Computed values

Calculations on TiMoAs2 in Pmc21 (+1% uniaxial strain along [001]) with r2SCAN yield a calculated band gap of 0.0 eV.

With r2SCAN, we obtain for TaSiC2 in P3m1 (+1.6% biaxial strain in the (0001) plane, other dimensions held) a mean distance to the nearest neighbour of 1.979 Å, a shortest distance from Ta to its first shell of neighbours of 2.051 Å and a longest distance from Ta to its first shell of neighbours of 2.224 Å.

Calculations on Co1 Mn1 Zn2 in P4/mmm with rMS-RPBEl yield a density of states within about 0.2 eV of the Fermi level of 0.452 states/eV per atom, a mean Fermi velocity of 4.822 10⁵ m/s, a spin polarisation near the Fermi level of -41.30 % and a largest spin moment on one atom of 3.531 μB.

With MACE-MPA-0 (machine-learned potential), we obtain for AgCu2AsSO3 in Cm a shear modulus (Hill average) of 20.27 GPa, a Young's modulus (Hill average) of 55.37 GPa, a Poisson's ratio (Hill average) of 0.366, a longitudinal speed of sound in a polycrystal of 4.158 km/s, a transverse speed of sound in a polycrystal of 1.911 km/s and an elastic Debye temperature of 262.4 K.

With HSE06+D3(BJ), we obtain for C9H9ClN2O2 in P-1 (+2.4% biaxial strain in the (001) plane) a calculated smallest direct gap of 3.558 eV, a hole mass (harmonic mean over directions) of 2.928 m_e, an energy relative to the unstrained cell of 0.511 meV/atom and a mean in-plane stress, positive in tension of 0.319 GPa.

Measurements on AsNS2F6 (C2/m) find a = 9.554, b = 6.597, c = 5.302 Å (single crystal, 293 K, single-crystal X-ray diffraction, on the paper's own axes). Measurements on AsNS2F6 (monoclinic, C2/m) at ambient pressure find a density of 2.66 g/cm³ (single crystal, 293 K, X-ray density, X-ray diffraction). Calculations on AsNS2F6 in C2/m (at 8 GPa) with HSE06+D3 yield a lattice constant a of 8.884 Å, a lattice constant b of 5.551 Å, a lattice constant c of 5.109 Å, a density of 3.520 g/cm³, a mean distance to the nearest neighbour of 1.651 Å and a change in volume of -23.39 %.

With PBEsol, we obtain for La3 Mg4 Sr1 in P4/mmm a density of states within about 0.2 eV of the Fermi level of 1.034 states/eV per atom, a shear modulus (Hill average) of 19.43 GPa, a Young's modulus (Hill average) of 48.53 GPa, an elastic constant C11 of 69.30 GPa, an elastic constant C12 of 0.32 GPa and an elastic constant C13 of 27.10 GPa.

With r2SCAN, we obtain for Nb1 Rh1 V4 in F-43m (ε_[001] = +3%, uniaxial) a density of 7.707 g/cm³, a mean distance to the nearest neighbour of 2.586 Å, a shortest distance from Rh to its first shell of neighbours of 2.878 Å, a longest distance from Rh to its first shell of neighbours of 3.036 Å and a mean transverse strain of -1.033 %.